First-principles data

InCaI3 (space group R3m, rhombohedral) by HSE -> calculated min. direct gap 4.261 eV, G_H 6.23 GPa, VRH-averaged elastic modulus E 16.12 GPa, second-order elastic constant C11 21.64 GPa, second-order elastic constant C12 8.60 GPa, second-order elastic constant C13 9.53 GPa
AlSCl (space group P2_1/m, monoclinic) by HSE06+D3(BJ) -> calculated min. direct gap 4.948 eV
strontium tungstate (space group I4_1/amd, tetragonal) by GW (G₀W₀@r2SCAN) -> calculated min. direct gap 7.303 eV
C14H10N2 (space group P2_1/c, monoclinic), under 1 GPa pressure by B3PW91 -> calculated min. direct gap 3.775 eV
C31H19N3 (space group Cc), -1.5% biaxial strain in the (001) plane by CAM-B3LYP -> calculated min. direct gap 6.012 eV
CdAgF3 (space group Pm-3m, cubic) by LDA (VWN) -> calculated min. direct gap 2.089 eV
Pb3Cd2Sn3S8 (space group Cm) by B1WC (remark: doubtful) -> calculated min. direct gap 0.578 eV
Sn2SeSO10 (space group C2, monoclinic), under 6 GPa pressure by PBEsol+D3 -> calculated min. direct gap 2.752 eV
C12H8AgN5O3 (space group C2), at 4.5 GPa by HSE06+D3(BJ) -> calculated min. direct gap 2.928 eV
SrO (space group Pm-3m) by HSE -> calculated min. direct gap 4.363 eV, directionally averaged hole effective mass (harmonic mean) 0.738 m_0 [observed: SrO (NaCl structure, Fm-3m): smallest direct gap 5.79 eV (2 K, at X)]
SiGeO4 (space group Cmmm, orthorhombic) by LDA -> calculated min. direct gap 3.217 eV
Ag2ClI (space group P3m1, trigonal), +1.5% [11-20] uniaxial strain by HSE -> calculated min. direct gap 1.645 eV
RbCO (space group I4/mmm) by HSE -> calculated min. direct gap 3.576 eV, median of the optical transition energies 10.67 eV
Mo4Te7Se (space group Cm, monoclinic), (100)-plane biaxial strain: -3.6%, cell clamped out of plane by HSE06@PBE -> calculated min. direct gap 1.146 eV
HfLaNO2 (space group Pmma, orthorhombic) by r2SCAN+rVV10 -> calculated min. direct gap 1.668 eV [observed: HfLaNO2 (Pnma): band gap 3.35 eV]
CdAg2GeTe4 (space group I-42m, tetragonal) by HSEsol -> calculated min. direct gap 0.434 eV
Si5Ge4Sn (space group Imm2, orthorhombic), under 6 GPa pressure by HSE -> calculated min. direct gap 0.549 eV
rubidium lead trichloride (space group R-3, rhombohedral) by HSE -> calculated min. direct gap 4.743 eV
Mg2Ge2SbPAs2 (space group P1) by mBJ -> calculated min. direct gap 1.368 eV
Bi3SbSe2Te4 (space group Pm, monoclinic), (010)-plane biaxial strain: +2%, cell clamped out of plane by r2SCAN50 -> calculated min. direct gap 2.373 eV
InGa3Se4Te2 (space group Cm) by HSE -> calculated min. direct gap 1.532 eV
IrCo3Ti4As4 (space group P-43m, cubic) by RS-DDH -> calculated min. direct gap 1.175 eV, median of the optical transition energies 3.526 eV
WGa3Sc3O12 (space group R3, rhombohedral), using the Sc3In3WO12 cell parameters by MN12-SX -> calculated min. direct gap 5.017 eV
K4Li2AlGaP4 (space group I222), +1.5% biaxial strain in the (001) plane, other dimensions held by HSE -> calculated min. direct gap 2.520 eV, E(ε) − E(0) 2.293 meV per atom, avg. in-plane stress (+ = tension) 1.126 GPa